crystal; space group; system; functional; remark; theoretical band gap [eV]; lab value
beta-Lu2Si2O7; -; (100)-plane biaxial strain: +1.5%; HSE06; -; 6.50; unstrained Lu2Si2O7 (C2/m): optical gap = 7.15 eV (10 K, exciton peak in synchrotron VUV luminescence excitation)
MgO; Fm-3m; +2.25% uniaxial strain along [111], other dimensions held; HSE06; -; 6.32; unstrained MgO (Fm-3m): band gap = 7.7 eV (approximate)
Hf4N; Pm-3m; -; M06-SX; -; 0.00; -
Ca2MgTeO6; C2/m; -; r2SCAN; -; 3.93; -
CsBaP; P4/nmm; -; DD-r2SCANH; -; 2.05; -
MgPtAgIn; F-43m; in the MgPtCuIn lattice; r2SCAN; -; 0.00; -
SnSi3; Imm2; uniaxially strained by -1.6% along [001]; M08-HX; -; 2.46; -
Y2HfIn2; Immm; -; HSEsol; -; 0.00; -
Zr2Co; I4/mmm; -; HSE06; -; 0.00; Zr2Co (I4/mcm): band gap = 0 eV (a metal, no gap)
CuPdAg4; C2/m; -; HISS; -; 0.00; -
RbAgSe; P63/mmc; -; PBEsol; doubtful: the gap is so narrow that the bands may be crossed or inverted; 0.06; -
In3P2Sb; I-4m2; at 1 gigapascals; BLYP; -; 0.00; -
K2BaO2; P-3m1; -; HSE06; -; 3.36; -
K2NaH2F; Cmcm; -; MS0; -; 4.23; -
NiBiIn4; P4/mmm; -; HSE12s+SOC; -; 0.00; -
Li5TlO4; P2/m; -; evGW0@r2SCAN; -; 4.01; -